| compound | space group | theory | result | experiment |
|---|---|---|---|---|
| FeSi-type AlPt | - | PBE0 | lattice constant a 4.872 Å | a = 4.866 Å (FeSi type) |
| β-Na₂S₂ | - | optB86b-vdW | lattice constant a 4.460 Å; c 10.161 Å | a = 4.494, c = 10.228 Å (X-ray rotation and powder photographs) |
| reedmergnerite (NaSi₃BO₈) | - | PBEsol | lattice constant a 6.839 Å; lattice constant b 7.218 Å; c 7.473 Å; unit-cell parameter α 115.06 deg; lattice parameter β 100.79 deg; interaxial angle gamma 107.04 deg | a = 7.839, b = 12.373, c = 6.807 Å (triclinic feldspar, B ordered in T1o, single crystal, 300 K, C-1 setting, single-crystal X-ray diffraction, on the paper's own axes) |
| CsScSe₂O₆ | No. 62 | LDA | lattice constant a 17.157 Å; lattice constant b 5.566 Å; c 6.726 Å | a = 17.48, b = 5.604, c = 6.992 Å (298 K, diffraction, on the paper's own axes) |
| CaF2 | Fm-3m | r2SCAN+D3 | lattice constant a 5.420 Å | a = 5.46 Å (cubic) |
| A15 Zr3Au | Pm-3n | revTPSS | lattice constant a 5.469 Å | a = 5.482 Å (A15) |
| CrB | No. 63 | revPBE+D3 | lattice constant a 2.882 Å; lattice constant b 7.746 Å; c 2.879 Å | a = 2.972, b = 7.865, c = 2.93 Å (powder, X-ray diffraction, on the paper's own axes) |
| Bi₄GeTe₇ | No. 164 | vdW-DF-cx | lattice constant a 4.353 Å; c 23.797 Å | a = 4.356, c = 23.928 Å (trigonal, XRD) |